Calculated properties

compound  symmetry  system  theory  remark  result  expt.
SnCu2S3  Imm2, no. 44  under biaxial strain of -2% in the (001) plane  HSE06 hybrid DFT  -  volume 20.0 Å3/atom  unstrained SnCu2S3 (Cc): volume 20.11 Å³/atom (diffraction)
Sr3CaAu4P4  C2/m  -  r2SCAN meta-GGA  -  formation energy -1.04 eV per atom  -
TiNbC  Cm  -  r2SCAN meta-GGA  doubtful: the cells may differ in a second way, such as a distortion that only some of them made, so their differences needn't come from the stated change  highest zone-center phonon frequency of the computed cell 654.6 cm^-1  -
AgCuY  C2/m, no. 12  -  r²SCAN+rVV10  -  volume 19.3 Å3/atom  -